HSE03 gives a sheet of InGaS2 (on the lattice of InGaSe2) a calculated band gap of 2.14 eV.
PBE predicts that trigonal As2Cd3I2Mn [P3m1] (remark: doubtful: it includes the strain energy of another functional's geometry) has a formation energy of -0.19 eV/atom.
LDA gives orthorhombic Se [Pbam] (remark: doubtful: it includes the strain energy of another functional's geometry) an energy relative to the P3121 structure of 64.32 meV/atom.
GFN1-xTB (tight binding) gives GeSi7 [Amm2] (+1% uniaxial strain along [001]) a calculated smallest direct gap of 0.444 eV.
MACE-MPA-0 (machine-learned potential) predicts that cubic CaFe4Ta [F-43m] (+2% equibiaxial strain in (001)) has a volume of 14.8 Å³/atom.
HSE06@PBE predicts that orthorhombic AgCdO4P [Cmcm] (-1.5% biaxial (001) strain at constant perpendicular cell length) has a calculated smallest direct gap of 3.728 eV.
PBE gives Ta2O5 [Cmmm] an energy relative to the Pmm2 structure of -43.65 meV/atom.
PBEsol gives tetragonal B2Co2La [I4/mmm] a formation energy of -0.51 eV/atom.
PBEsol predicts that tetragonal CoCuTi2 [P4mm] has a magnetic moment of 0.14 μB/atom.
PW91 predicts that Cd4TeSeS2 [Cm] (remark: doubtful: it includes the strain energy of another functional's geometry) has a formation energy of -0.58 eV/atom.
HSE06 predicts that tetragonal O3SrTi [P4mm] (-0.8% equibiaxial strain in (001)) has a calculated band gap of 3.40 eV. When unstrained O3SrTi (perovskite) is measured, the band gap is 3.2 eV (indirect, approximate).
PBEsol predicts that trigonal ordered In0.5Al0.5P [P3m1] has an electron effective mass of 0.35 m_e.
PBE predicts that trigonal Ce2O6Zr [P-3m1] (-0.8% equibiaxial strain in (0001)) (remark: without LO-TO splitting) has a highest zone-center phonon of 535 cm-1.
HSE06@PBE predicts that a two-dimensional (2D) nanosheet of ordered Mo0.5W0.5Te2 has a calculated band gap of 1.70 eV.
MEAM (force field) gives L12 Cu3Pd (+2% biaxial (111) strain at constant perpendicular cell length) an energy relative to the unstrained cell of 10.27 meV/atom and a mean in-plane stress, positive in tension of 6.426 GPa.
HSE06@PBE gives a sheet of Sb2SeTe2 (+1% uniaxial strain along a shortest lattice vector, other dimensions held) (remark: doubtful) an electron affinity of 4.45 eV.
PBEsol predicts that bcc In has a density of 7.402 g/cm³, a mean distance to the nearest neighbour of 3.222 Å, a lattice constant a of 3.721 Å and a mean distance from the In site to its 8 nearest neighbours of 3.222 Å. In experiments on In (face-centred tetragonal, I4/mmm), the density is 7.3 g/cm³ (293 K).
LAK gives monoclinic CdO6Sn2Zn [Cm] a calculated band gap of 1.63 eV.
PBE gives half-Heusler HfPtSn a hole mass (harmonic mean over directions) of 0.395 m_e.
TPSS predicts that orthorhombic As2CdPb2 [Cmc2_1] (remark: doubtful) has an electron effective mass of 0.36 m_e.
PBE gives orthorhombic HfNbO4 [Cmmm] (remark: doubtful: it includes the strain energy of another functional's geometry) an energy relative to the P-4m2 structure of -72.38 meV/atom.
GFN1-xTB (tight binding) gives orthorhombic ordered Si0.5Ge0.5 [Pmma] (remark: without LO-TO splitting) a highest zone-center phonon of 432 cm-1. Experimentally, Si0.5Ge0.5 (diamond-type random alloy, Fd-3m) has a highest zone-centre phonon of 490 cm⁻¹ (film, 300 K, Raman scattering).
PBEsol gives β-N4Si3 (+2.4% [11-20] uniaxial strain) an energy relative to the unstrained cell of 5.826 meV/atom and a uniaxial stress, positive in tension of 7.580 GPa.
GFN1-xTB (tight binding) predicts that hcp Cu (initial structure: P-3m1) has a volume of 14.0 Å³/atom. Measurements on Cu (Fm-3m) find a volume of 11.81 Å³/atom (diffraction).
PBEsol predicts that monoclinic AlAsB2N2 [Cm] has an electron effective mass of 0.47 m_e.
GFN1-xTB (tight binding) predicts that rhombohedral C [R-3m] (-1% equibiaxial strain in (0001)) has a volume of 8.5 Å³/atom. Experimentally, unstrained C (Fd-3m) has a volume of 5.67 Å³/atom (283 K, diffraction).
PBE predicts that trigonal HgPbSe2 [P3m1] has a lowest optical phonon at the zone centre (negative if imaginary) of 13.07 cm⁻¹.
PBE gives rock-salt CaTe [Fm-3m] a calculated smallest direct gap of 2.931 eV.
PBEsol gives trigonal Cu4S2SeTe [P3m1] a volume of 19.2 Å³/atom.
PET-OMat-S (machine-learned potential) predicts that monoclinic HfSSe [P2/m] (remark: doubtful: it includes the strain energy of another functional's geometry) has a formation energy of -1.46 eV/atom.
LDA gives NiFe [R-3m] a magnetic moment of 1.51 μB/atom. Measurements on Fe0.5Ni0.5 (alloy, Fm-3m) find a saturation moment per atom of 1.56 μB (single crystal, 300 K, disordered, volume magnetization).
HSE06@PBE gives trigonal SSeW [P-3m1] a calculated band gap of 1.16 eV. Measurements on SSeW (P3m1) find an optical gap of 1.89 eV (film, 1 layer, 4 K, reflectance contrast and photoluminescence).